Task: estimate the HSE result for the (010) surface of orthorhombic AlIn₂PSb₂ (Imm2, no. 44) (11.0-Å-thick slab) (remark: doubtful: the step to a band edge, which was taken from another method's bands, may not hold here).
Answer: calculated E_gap 0.9 eV

Q: What does GGA-PBEsol give for tetragonal MnLaSi (P4/nmm, no. 129)?
A: The V/N is 20 Å^3/atom.

Task: estimate the SCAN result for the (001) surface of epsilon-FeSi (P213) (11.2 Å film) (remark: doubtful: it includes the strain energy of another functional's geometry).
Answer: surface formation energy 2.9 J m-2

Task: estimate the r²SCAN result for a neutral Hf-on-Sn antisite in Hf2SnSiO8 (I-4m2) (48-atom cell, from the pure elements) (remark: doubtful).
Answer: formation enthalpy -5.4 eV

Q: What does GGA-PBEsol give for the (110) surface of chalcopyrite zinc silicon arsenide (5.9-Å-thick slab)?
A: The average distance from each atom to its closest neighbor is 2.353 Å, the geometric slab thickness excluding atomic radii is 4.679 Å and the shortest interatomic distance is 2.271 Å.

Q: What does PBEsol+D3 give for the (010) surface of orthorhombic LiB₂C₄ (Amm2, no. 38) (3.9-Å-thick slab) (remark: doubtful: it includes the strain energy of another functional's geometry)?
A: The surface formation energy is 4.1 J m-2.

Task: estimate the PBE+D3(BJ) result for the (110) surface of cubic gallium arsenide (14.2-Å-thick slab).
Answer: ionisation energy 4.9 eV
Experiment gives the (110) surface of GaAs (F-43m) an ionisation energy of 5.47 eV ((110) face).

Task: estimate the r²SCAN result for the (112̄0) surface of WC-type tantalum nitride (8.8-Å-thick slab) (remark: doubtful: it includes the strain energy of another functional's geometry).
Answer: surface formation energy 3.5 J m-2

Q: What does r²SCAN give for the (11-20) surface of ScAuGe (P63mc) (8.7 Å film)?
A: The electron affinity χ is 4.0 eV.

Q: What does GGA-PBE give for rhombohedral NbBiLi₂O₆ (R3, no. 146)?
A: The formation energy from the elements is -1.9 eV per atom.

Q: What does r²SCAN+D3(BJ) give for the (0001) surface of Li2MgPb (P63/mmc) (13.0 Å film) (remark: doubtful: it includes the strain energy of another functional's geometry)?
A: The surface formation energy is 0.5 J m-2.

Task: estimate the DFT-LDA result for the (001) surface of B1 hafnium nitride (4.5-Å-thick slab).
Answer: electronic DOS in a window of about ±0.2 eV centered on the Fermi energy 0.474 states/eV per atom

Task: estimate the r²SCAN+rVV10 result for the (101) surface of tetragonal diiron boride (I4/mcm, no. 140) (4.8-Å-thick slab).
Answer: electronic DOS in a window of about ±0.2 eV centered on the Fermi energy 0.443 states/eV per atom, spin polarisation in the vicinity of the Fermi level -5.64 % and largest atomic spin magnetic moment 2.823 μ_B

Task: estimate the r²SCAN result for monoclinic CoFe₄ (C2/m, no. 12) (remark: doubtful).
Answer: electronic DOS in a window of about ±0.2 eV centered on the Fermi energy 1.520 states/eV per atom

Q: What does HSE06@PBE give for trigonal SnSi₄C₅ (P3m1, no. 156)?
A: The calculated maximum gap around the Fermi energy is 1.466 eV and the calculated HOMO-LUMO energy gap ΔE_HL is 1.466 eV.

Q: What does r²SCAN give for hexagonal close-packed iridium?
A: The V/N is 14 Å^3/atom.
In the lab, Ir (Fm-3m) shows a volume of 14.15 Å³/atom (diffraction).